Computed values

| compound | symmetry | case | theory | remark | result | observed |
|---|---|---|---|---|---|---|
| NbC | P63/mmc | - | AM05 | doubtful | Fermi velocity averaged over the Fermi surface 4.336 10⁵ m/s | - |
| hexagonal MnTe | P6₃/mmc, No. 194 | - | DFT (PBEsol) | - | Fermi velocity averaged over the Fermi surface 3.194 10⁵ m/s; maximum atom-resolved spin moment 3.577 Bohr magnetons | ordered moment 4.62 μB (for Mn, at 2 K, by neutron diffraction, on a single crystal) |
| bcc Au | - | - | DFT (PBE) | - | Fermi velocity averaged over the Fermi surface 13.75 10⁵ m/s; elastic stiffness coefficient c11 131.7 GPa; elastic stiffness coefficient c12 141.2 GPa; elastic stiffness coefficient c44 55.19 GPa | - |
| hcp Re | P6₃/mmc, No. 194 | +1.6% uniaxial deformation along [1-100] | DFT (PBE) | doubtful | Fermi velocity averaged over the Fermi surface 4.725 10⁵ m/s | - |
| cubic CuSb₂Sn | Fm-3m, No. 225 | - | DFT (PBEsol) | - | Fermi velocity averaged over the Fermi surface 9.320 10⁵ m/s | - |
| hexagonal CdHgTe₂ | P-6m2, No. 187 | initial space group Amm2 | DFT (PBE) | - | Fermi velocity averaged over the Fermi surface 2.858 10⁵ m/s; total energy with respect to the P-6m2 structure -0.17 meV per atom | - |
| 4H-Ag | P63/mmc | - | r2SCAN meta-GGA | doubtful | Fermi velocity averaged over the Fermi surface 14.15 10⁵ m/s | - |
| hcp Ni | P63/mmc | - | DFT (PBE) | doubtful | Fermi velocity averaged over the Fermi surface 1.918 10⁵ m/s | - |
| cubic Ni₃Si | Pm-3m, No. 221 | biaxial ε_∥ = +1%, (001) plane | DFT (PBEsol) | - | Fermi velocity averaged over the Fermi surface 1.671 10⁵ m/s; E(ε) − E(0) 2.018 meV per atom; half-trace of the in-plane stress tensor (compression negative) 3.252 GPa | - |
| L12 AgCu₃ | - | biaxial ε_∥ = -1%, (001) plane | rVV10 | doubtful | Fermi velocity averaged over the Fermi surface 8.521 10⁵ m/s | - |
| rhombohedral AgNi | R-3m, No. 166 | - | r2SCAN meta-GGA | - | Fermi velocity averaged over the Fermi surface 3.956 10⁵ m/s; maximum atom-resolved spin moment 0.592 Bohr magnetons | - |
| L11 CuPt | - | - | WC | - | Fermi velocity averaged over the Fermi surface 7.691 10⁵ m/s | - |
| cubic Al₂CoFe | Fm-3m, No. 225 | - | DFT (PBE) | - | Fermi velocity averaged over the Fermi surface 3.140 10⁵ m/s; isotropic shear modulus μ (Hill approximation) 119.2 GPa; Hill-averaged Young's modulus 293.1 GPa; elastic stiffness coefficient c11 303.1 GPa; elastic stiffness coefficient c12 118.9 GPa; elastic stiffness coefficient c44 141.7 GPa | - |
| gamma-CuTi | P4/nmm, No. 129 | - | WC | doubtful | Fermi velocity averaged over the Fermi surface 3.869 10⁵ m/s | - |
| tetragonal AgCoZn₂ | P4/mmm, No. 123 | biaxial ε_∥ = +1%, (001) plane | WC | - | Fermi velocity averaged over the Fermi surface 5.036 10⁵ m/s | - |
| L21 Co₂FeIn | - | - | DFT (PBE) | - | Fermi velocity averaged over the Fermi surface 5.053 10⁵ m/s; maximum atom-resolved spin moment 2.818 Bohr magnetons | - |
| hexagonal InTe | P6₃/mmc, No. 194 | - | DFT (PBE) | doubtful | Fermi velocity averaged over the Fermi surface 6.967 10⁵ m/s; energy relative to the rock-salt phase 15.61 meV per atom | - |
| trigonal EuGe₂ | P-3m1, No. 164 | - | DFT (PBEsol) | - | Fermi velocity averaged over the Fermi surface 2.465 10⁵ m/s; maximum atom-resolved spin moment 6.535 Bohr magnetons | - |
| tetragonal AgAl₂Cu | P4mm, No. 99 | keeping the AgCuIn₂ lattice | r2SCAN meta-GGA | doubtful | Fermi velocity averaged over the Fermi surface 9.979 10⁵ m/s | - |
| NbN | Fm-3m | - | optB88-vdW | - | Fermi velocity averaged over the Fermi surface 8.344 10⁵ m/s | - |
| rhombohedral BaClPTi | R3m, No. 160 | keeping the BaHfPCl lattice | DFT (PBE) | - | Fermi velocity averaged over the Fermi surface 1.298 10⁵ m/s | - |
| Sn | Pm-3m | - | DFT-LDA | - | Fermi velocity averaged over the Fermi surface 13.45 10⁵ m/s | - |
| trigonal HfMoN₂ | P-3m1, No. 164 | +2.25% uniaxial deformation along [1-100] | SCAN | doubtful | Fermi velocity averaged over the Fermi surface 3.399 10⁵ m/s | - |
| hexagonal NaZn₂ | P6/mmm, No. 191 | external pressure of 8 GPa | DFT-LDA | doubtful | Fermi velocity averaged over the Fermi surface 9.788 10⁵ m/s | - |
| ZnMg | P4/mmm | - | DFT (PBE) | doubtful | Fermi velocity averaged over the Fermi surface 11.85 10⁵ m/s | - |
| HfTiN2 | P-6m2 | +1.5% shear strain between [11-20] and [1-100] | DFT (PBEsol) | doubtful | Fermi velocity averaged over the Fermi surface 4.351 10⁵ m/s | - |
| CsK3 | Fm-3m | - | PBE+D4 | doubtful | Fermi velocity averaged over the Fermi surface 5.201 10⁵ m/s | - |
| AlGa | P4/mmm | at 4 GPa | DFT (PBEsol) | - | Fermi velocity averaged over the Fermi surface 14.79 10⁵ m/s | - |
| L12 Pt3Ga | Pm-3m | - | DFT (PBE) | - | Fermi velocity averaged over the Fermi surface 3.577 10⁵ m/s | - |
| B2 AuZn | Pm-3m | - | DFT-LDA | doubtful | Fermi velocity averaged over the Fermi surface 16.18 10⁵ m/s | - |
| cubic AgCoFePb | F-43m, No. 216 | keeping the FeCoCuPb lattice | DFT (PBE) | - | Fermi velocity averaged over the Fermi surface 3.937 10⁵ m/s; maximum atom-resolved spin moment 2.815 Bohr magnetons | - |
| TaVN2 | P4/mmm | - | DFT-LDA | - | Fermi velocity averaged over the Fermi surface 5.049 10⁵ m/s | - |